Calculated properties

With DFT-PBEsol, we obtain for akimotoite (magnesium metasilicate) a lattice parameter a of 4.748 angstrom, a c of 13.58 angstrom, a crystal density of 3.773 g/cm^3, a nearest-neighbor distance averaged over all atoms of 1.818 angstrom, a shortest bond length from Mg to its first coordination sphere of 1.996 angstrom and a longest center-to-vertex distance in the Mg coordination polyhedron of 2.174 angstrom. Experiment gives it a = 4.722, c = 13.56 Å (ilmenite, hexagonal setting, powder X-ray diffraction) and a density of 3.8 g/cm³ (akimotoite).

Calculations on fluorite-type titanium(II) hydride (at 6 GPa) with DFT-PBEsol yield a lowest optical phonon frequency at Γ (imaginary shown as negative) of 1220 cm-1.